Benchmark for Rb3InSi5O12(OH)2 (Cc)

Volume: calculated: r²SCAN 14.3 Å³/atom | expt.: 14.25 Å³/atom (298 K, diffraction)